DFT results

compound  symmetry  case  observed  functional  remark  result
tetragonal AgLiO  P4/mmm, #123  -  -  PBEsol  -  elastic tensor component C33 367.0 GPa; elastic tensor component C44 17.22 GPa; VRH Poisson's ratio 0.309; polycrystalline longitudinal sound velocity 4.735 km/s; transverse sound velocity v_t of the polycrystalline aggregate 2.487 km/s; Debye temperature Θ_D from the average sound velocity 363.0 K
monoclinic InAl3O6  Cm, #8  -  -  LDA  doubtful: it includes the strain energy of another functional's geometry  E_form -2.84 eV/atom
HgZnBr4  -  sheet  -  HSEsol  -  ionisation energy 7.58 eV
hexagonal WPI  P-6m2, #187  -  -  PBE+D3(BJ)  -  mass density 9.612 g/cm3; mean nearest-neighbour distance 2.621 angstrom; a 3.340 angstrom; length of lattice vector c 12.22 angstrom; mean bond length between the I site and its 3 nearest neighbours 2.804 angstrom
trigonal Mg2ZnO3  P-3m1, #164  biaxially strained by +3% in the (0001) plane  -  PBE+D3(BJ)  -  mean atomic volume 10.0 Å³/atom
Na3ScF2I4  I4/mmm  -  -  PET-MAD-S 1.6 (machine-learned potential)  -  E_form -2.09 eV/atom
ZrPtSe4  P2/m  +1.5% uniaxial strain along [100]  -  PBE0  -  calculated band gap 0.97 eV
rhombohedral Al2PAs  R3m, #160  +1.5% uniaxial strain parallel to [11-20]  -  PBE  -  a 3.972 angstrom; length of lattice vector c 19.41 angstrom; mass density 2.973 g/cm3; mean nearest-neighbour distance 2.410 angstrom; shortest P nearest-neighbour distance 2.387 angstrom; longest P bond length in the first coordination shell 2.427 angstrom
rhombohedral MgZn5O6  R3, #146  -  -  PBEsol  -  hole effective mass (harmonic mean over directions) 0.567 mₑ
tetragonal BaFe2HfO6  P4/mmm, #123  -  -  LDA  -  density of states within about 0.2 eV of the Fermi energy 0.522 states/eV per atom; spin polarization near the Fermi level -56.80 %; largest single-site spin moment (m_max) 1.881 μ_B
aurostibite (AuSb2)  -  -  -  r2SCAN  -  frequency of the lowest Γ-point optical mode (negative values denote imaginary frequencies) 45.85 cm-1
Ge4SSe3  Pm  -3% biaxial strain in the (001) plane  GeS0.25Se0.75 (alloy, Pnma): band gap = 1.27 eV (nanostructure, diffuse reflectance)  HSE06@PBE  -  calculated band gap 0.43 eV
tetragonal Pb2ZrNbO6  P4/mmm, #123  under 4 GPa pressure  -  r2SCAN  -  a 5.772 angstrom; length of lattice vector c 4.085 angstrom; mass density 8.472 g/cm3; mean nearest-neighbour distance 2.188 angstrom; shortest O nearest-neighbour distance 1.995 angstrom; longest O bond length in the first coordination shell 2.087 angstrom
Ba3HfNb2O9  P4/mmm  -  -  r2SCAN  -  mass density 7.279 g/cm3; mean nearest-neighbour distance 2.224 angstrom; a 4.115 angstrom; length of lattice vector c 12.40 angstrom; mean bond length between the Nb site and its 5 nearest neighbours 2.053 angstrom
cubic WO3  Pm-3m, #221  -  WO3 (P21/c): smallest direct gap = 3.5 eV (direct optical gap, photoelectrochemical)  GW (G₀W₀@PBE)  -  calculated direct band gap 2.073 eV
orthorhombic ScInAlGaN4  Imma, #74  biaxially strained by +1.6% in the (010) plane  -  LDA (VWN)  -  calculated direct band gap 1.919 eV
tetragonal ZrTi2N2O  I4mm, #107  biaxially strained by +1.5% in the (100) plane  -  RPBE  -  density of states within about 0.2 eV of the Fermi energy 0.517 states/eV per atom; elastic strain energy 5.203 meV atom⁻¹; mean biaxial stress (tension positive) 5.030 GPa
tetragonal LaIrGe3  I4mm, #107  -  -  rev-vdW-DF2  -  density of states within about 0.2 eV of the Fermi energy 0.290 states/eV per atom
VS2  Pa-3  -  -  PBE+D3(BJ)  -  magnetic moment 1.00 μ_B/atom
hexagonal-diamond Ge  P6_3/mmc, #194  -  highest zone-centre phonon = 299 cm⁻¹ (4-layer polytype, powder, Raman)  PW91  without LO-TO splitting  maximum zone-center phonon frequency (no LO-TO splitting) 277 cm-1
InGa3Al2As6  C2  +3.6% shear strain between [001] and [010]  -  HSE06@PBE  -  calculated band gap 1.03 eV
hexagonal Ru9Rh  P-6m2, #187  biaxially strained by -2.4% in the (0001) plane  -  r2SCAN  -  a 2.642 angstrom; length of lattice vector c 21.68 angstrom; mass density 12.83 g/cm3; mean nearest-neighbour distance 2.633 angstrom; shortest Ru nearest-neighbour distance 2.619 angstrom; longest Ru bond length in the first coordination shell 2.689 angstrom
tetragonal Hg2InVAs4  I-4, #82  -  -  PET-OMAD-S (machine-learned potential)  -  E_form 0.09 eV/atom
orthorhombic MgHgZnTe3  Imm2, #44  +1% uniaxial strain parallel to [010]  -  PBEsol+U  -  hole effective mass (harmonic mean over directions) 0.171 mₑ
D03-ordered Fe3Al  -  -  saturation moment per atom = 1.3 μB  LDA  -  magnetic moment 1.44 μ_B/atom
Ga2SeS  -  sheet, biaxial strain ε_∥ = +2%  -  r2SCAN  -  ionisation energy 6.17 eV
Sn2CGe  P-4m2  -  -  PBE  -  mass density 5.919 g/cm3; mean nearest-neighbour distance 2.385 angstrom; a 3.964 angstrom; length of lattice vector c 5.749 angstrom; mean bond length between the Sn site and its 2 nearest neighbours 2.313 angstrom
Ta2O5  Pmm2  +1.6% biaxial strain in the (001) plane  -  PBE  -  m_e* 0.55 mₑ
CoPd2Fe  P4/mmm  -  -  PBEsol  -  magnetic moment 1.39 μ_B/atom
trigonal H2PtO2  P-3m1, #164  at the lattice parameters of H2NiO2  -  rev-vdW-DF2  -  frequency of the lowest Γ-point optical mode (negative values denote imaginary frequencies) -232.2 cm-1
trigonal In2GaP2As  P3m1, #156  -  -  PBEsol+D3(BJ)  -  E_form -0.19 eV/atom
tetragonal CoAgAl2  P4/mmm, #123  biaxially strained by -1% in the (001) plane  -  PBEsol  -  magnetic moment 0.11 μ_B/atom